Benchmark for K2MoO3(SeO3) (P21/c)

Volume. Experiment gives 16.50 Å³/atom (diffraction). Calculations give 16.39 Å³/atom with r2SCAN meta-GGA.